In the lab, WB4 (hexagonal hP10, P63/mmc) shows a bulk modulus of 262.5 GPa (single crystal, 295 K, single-crystal X-ray diffraction under pressure to 54 GPa). Calculations on WB4 (space group No. 194) with PBE+D3 yield a bulk modulus K of 309 GPa.
Measurements on Li2In2SiSe6 (Cc) find a volume of 25.07 Å³/atom (296 K, diffraction). With r2SCAN+D4, we obtain for Li2In2SiSe6 (space group No. 9) a volume of 25 Å3/atom.
Measurements on ZrCo (Pm-3m) find a volume of 16.29 Å³/atom (diffraction). With PBE0, we obtain for B2 ZrCo a volume of 17 Å3/atom.
Experiment gives ZnSb (Pbca) a formation enthalpy of -3.6 kcal/mol (298 K). With r2SCAN meta-GGA, we obtain for orthorhombic ZnSb (space group No. 61) an E_f of -0.1 eV per atom.
In the lab, Er (P63/mmc) shows a bulk modulus of 44.4 GPa (hexagonal). Calculations on hcp Er with vdW-DF2 yield a bulk modulus K of 45 GPa.
Calculations on C14 TiCr2 (space group P63/mmc) with PBE+D3 yield an E_f of -0.1 eV per atom.
Calculations on AlBr3 (space group No. 14) with RPBE (remark: it relaxed far from the starting structure) yield a unit cell dimension a of 8.396 Å, a unit-cell parameter b of 9.325 Å, a unit cell dimension c of 11.697 Å and a lattice angle β of 96.95 degrees.
Calculations on antifluorite Rb2S (space group No. 225) with PBE0 yield a theoretical smallest valence-to-conduction band separation at the same k-point of 3.98 eV.
In the lab, PbWO4 (I41/a) shows a band gap of 3.9 eV (scheelite). With G0W0@PBE, we obtain for scheelite-type PbWO4 (space group I41/a) (on the r2SCAN structure) a theoretical energy band gap of 4.9 eV.
Measurements on Bi2S3 (Pnma) find a formation enthalpy of -143.1 kJ/mol (298 K, tabulated standard enthalpy of formation). With r2SCAN meta-GGA, we obtain for orthorhombic Bi2S3 an E_f of -0.4 eV per atom.
In the lab, CuI (F-43m) shows a zone-centre TO phonon of 127 cm⁻¹. With r2SCAN0, we obtain for gamma-CuI (space group No. 216) a TO phonon wavenumber at the Brillouin zone centre of 126 cm-1.
When Ba2BiInS5 (Cmc21) is measured, the band gap is 1.55 eV (UV-vis-NIR optical absorption). Calculations on Ba2BiInS5 (space group No. 36) with r2SCAN+D4 yield a theoretical energy band gap of 1.8 eV.
Measurements on CdSe (P63mc) find a volume of 28.05 Å³/atom (diffraction). Calculations on hexagonal CdSe with rev-vdW-DF2 yield a volume of 29 Å3/atom.
In experiments on LaAuSb2 (P4/nmm), the volume is 25.66 Å³/atom (diffraction). Calculations on LaAuSb2 (space group No. 129) with vdW-DF-cx yield a volume of 25 Å3/atom.
Measurements on SrSe (Fm-3m) find a formation enthalpy of -385.8 kJ/mol, or -1.999 eV/atom (298 K). With DFT (PBE), we obtain for rock-salt SrSe an E_f of -2.1 eV per atom.
With HSEsol, we obtain for BaCuB2O5 (space group No. 5) an ion-clamped dielectric constant of 2.99.
As measured, BiSBr (Pnma) has a smallest direct gap of 2.25 eV (nanostructure, optical absorption). Calculations on demicheleite-(Br) (BiSBr) (space group Pnma) (on the r2SCAN+rVV10 structure) with DD-r2SCANH with spin-orbit coupling yield a theoretical smallest valence-to-conduction band separation at the same k-point of 2.36 eV.
In experiments on Sr2CuO2Br2 (I4/mmm), the volume is 19.50 Å³/atom (diffraction). With PBE+D3, we obtain for Sr2CuO2Br2 (space group No. 139) a volume of 19 Å3/atom.
Measurements on Cs2MgGe3Se8 (P212121) find a band gap of 2.04 eV (orthorhombic). With revPBE+D3, we obtain for Cs2MgGe3Se8 (space group No. 19) a theoretical smallest valence-to-conduction band separation at the same k-point of 1.43 eV.
Measurements on CaWO4 (I41/a) find a longitudinal speed of sound of 4.616 km/s (tetragonal, 293 K, Hill average of measured adiabatic single-crystal elastic constants), a transverse speed of sound of 2.465 km/s (tetragonal, 295 K, Hill average of measured adiabatic single-crystal elastic constants) and a Debye temperature of 349.1 K (tetragonal, 293 K, from elastic constants, Hill average of measured adiabatic single-crystal elastic constants). With RPBE, we obtain for scheelite CaWO4 a P-wave velocity of 4.17 km/s, a transverse speed of sound of 2.21 km/s and a T_Debye of 302 K.
Experiment gives Ce3Al (P63/mmc) a volume of 29.27 Å³/atom (diffraction). With r2SCAN+D4, we obtain for Ce3Al (space group P63/mmc) a volume of 26 Å3/atom.
In the lab, NaClO3 (P213) shows a refractive index of 1.5151 (G0_3, at 589 nm). Calculations on NaClO3 (space group No. 198) (at the r2SCAN+D4 geometry) with r2SCAN meta-GGA (remark: of the electrons alone, at long wavelengths) yield a RI of 1.53 and a Δn of 0.000.
With r2SCAN meta-GGA, we obtain for Fe2CoGa (space group F-43m) a spin contribution to the Fe magnetic moment of 2.79 μ_B and a spin contribution to the Co magnetic moment of 1.54 μ_B.
With B3LYP, we obtain for perovskite KNiF3 (remark: in its own antiferromagnetic order) a total magnetic moment per atom of 0.0 Bohr magnetons per atom.
As measured, OsAs2 (Pnnm) has an optical gap of 0.9 eV (298 K, approximate, diffuse reflectance). Calculations on omeiite (OsAs2) (geometry: r2SCAN) with HISS yield a theoretical energy band gap of 1.6 eV.
Calculations on NaIn(TeO3)2 (space group No. 61) with HSEsol yield a theoretical smallest valence-to-conduction band separation at the same k-point of 4.34 eV.
In the lab, CeS (Fm-3m) shows a formation enthalpy of -2.381 eV/atom (298 K). Calculations on B1 CeS with r2SCAN+D4 yield an E_f of -2.4 eV per atom.
Measurements on NaNiO2 (C2/m) find a volume of 9.98 Å³/atom (diffraction). Calculations on O'3-NaNiO2 (space group No. 12) with B3LYP yield a volume of 10 Å3/atom.
In experiments on Bi2Ge3O9 (P63/m), a = 7.006, c = 9.786 Å (diffraction). With LAK, we obtain for Bi2Ge3O9 (space group No. 176) a unit cell dimension a of 7.066 Å and a unit cell dimension c of 10.064 Å.
In the lab, Na2CdGe2S6 (Cc) shows a volume of 23.99 Å³/atom (296 K, diffraction). Calculations on Na2CdGe2S6 (space group Cc) with B3LYP yield a volume of 26 Å3/atom.
Measurements on ErPdBi (F-43m) find a = 6.595 Å (300 K, powder X-ray diffraction). With MS2, we obtain for ErPdBi (space group No. 216) a unit cell dimension a of 6.581 Å.
Calculations on BaTm2CuO5 (space group Pnma) with revPBE+D3 (remark: of the electrons alone, at long wavelengths) yield a RI of 2.51 and a Δn of 0.513.